Simulation summary

1. hexagonal SrSnGe in P-6m2, no. 187: DFT (PBE) DOS near EF (about ±0.2 eV) 0.449 states/eV per atom, mean Fermi velocity ⟨vF⟩ 7.361 10⁵ m/s
2. hexagonal VTaCO in P-6m2, no. 187, using the VTaCN cell parameters: DFT (PBEsol) DOS near EF (about ±0.2 eV) 0.658 states/eV per atom, mean Fermi velocity ⟨vF⟩ 3.142 10⁵ m/s, largest local spin magnetic moment μ_spin 0.000 μB
3. WRu2 in I4/mmm: DFT (r2SCAN) DOS near EF (about ±0.2 eV) 1.176 states/eV per atom, mean Fermi velocity ⟨vF⟩ 4.351 10⁵ m/s, direction-averaged ωp 7.429 eV, ab-plane unscreened plasma frequency 7.924 eV, intraband plasma frequency ωp (E ∥ c) 6.325 eV, orientation-averaged ρλ product 5.037 10⁻¹⁶ Ω m²
4. Heusler HfNi2Al in Fm-3m, no. 225: DFT (PBEsol) DOS near EF (about ±0.2 eV) 0.711 states/eV per atom, mean Fermi velocity ⟨vF⟩ 3.928 10⁵ m/s, Hill shear modulus 52.82 GPa, Hill-averaged Young's modulus 144.0 GPa, elastic stiffness c11 237.8 GPa, elastic stiffness c12 143.3 GPa
5. cubic Mg2FeCl6 in Fm-3m, no. 225: DFT (r2SCAN) DOS near EF (about ±0.2 eV) 0.587 states/eV per atom, DOS spin polarization near EF -84.47 %, largest local spin magnetic moment μ_spin 3.773 μB
6. CuNiAl2 in Fm-3m: DFT (PBEsol) DOS near EF (about ±0.2 eV) 0.226 states/eV per atom, mean Fermi velocity ⟨vF⟩ 10.37 10⁵ m/s, Hill shear modulus 66.93 GPa, Hill-averaged Young's modulus 175.3 GPa, elastic stiffness c11 191.8 GPa, elastic stiffness c12 134.7 GPa
7. hexagonal TaMoN2 in P-6m2, no. 187, using the VMoN2 cell parameters: DFT (r2SCAN) DOS near EF (about ±0.2 eV) 0.328 states/eV per atom
8. hexagonal Zr2RuC in P63/mmc, no. 194: RPBE DOS near EF (about ±0.2 eV) 0.678 states/eV per atom
9. cubic TiH2: DFT (PBE) DOS near EF (about ±0.2 eV) 0.588 states/eV per atom, mean Fermi velocity ⟨vF⟩ 1.903 10⁵ m/s
10. rhombohedral VNbCN in R3m, no. 160: DFT (PBEsol) DOS near EF (about ±0.2 eV) 0.421 states/eV per atom, mean Fermi velocity ⟨vF⟩ 4.688 10⁵ m/s, direction-averaged ωp 5.197 eV, ab-plane unscreened plasma frequency 5.712 eV, intraband plasma frequency ωp (E ∥ c) 3.970 eV, orientation-averaged ρλ product 9.274 10⁻¹⁶ Ω m²
11. B2 LaHg: rSCAN DOS near EF (about ±0.2 eV) 1.375 states/eV per atom, mean Fermi velocity ⟨vF⟩ 3.229 10⁵ m/s
12. HfZr2CN2 in P-3m1, on the lattice of HfNb2CN2: DFT (r2SCAN) DOS near EF (about ±0.2 eV) 0.252 states/eV per atom, direction-averaged ωp 7.194 eV, ab-plane unscreened plasma frequency 7.441 eV, intraband plasma frequency ωp (E ∥ c) 6.673 eV, orientation-averaged ρλ product 9.075 10⁻¹⁶ Ω m², in-plane ρ0 × λ (⊥ c) 8.554 10⁻¹⁶ Ω m²
13. fluorite-type NiSi2, -2.25% uniaxial deformation along [001]: DFT (PBEsol) DOS near EF (about ±0.2 eV) 0.293 states/eV per atom, mean Fermi velocity ⟨vF⟩ 6.505 10⁵ m/s, direction-averaged ωp 5.468 eV, ab-plane unscreened plasma frequency 5.559 eV, intraband plasma frequency ωp (E ∥ c) 5.280 eV, orientation-averaged ρλ product 13.14 10⁻¹⁶ Ω m²; vs measured: unstrained NiSi2 (Fm-3m): plasma energy = 4.6 eV (Drude fit to optical constants); unstrained NiSi2 (Fm-3m): plasma energy = 4.6 eV
14. cubic perovskite BaRuO3: DFT (r2SCAN) (remark: doubtful) DOS near EF (about ±0.2 eV) 0.251 states/eV per atom, largest local spin magnetic moment μ_spin 1.648 μB
15. Zr4Al2CN in P-3m1, on the lattice of Ti4Al2CN: WC DOS near EF (about ±0.2 eV) 0.482 states/eV per atom
16. NiAs-type PtSn: LAK DOS near EF (about ±0.2 eV) 0.356 states/eV per atom, mean Fermi velocity ⟨vF⟩ 10.07 10⁵ m/s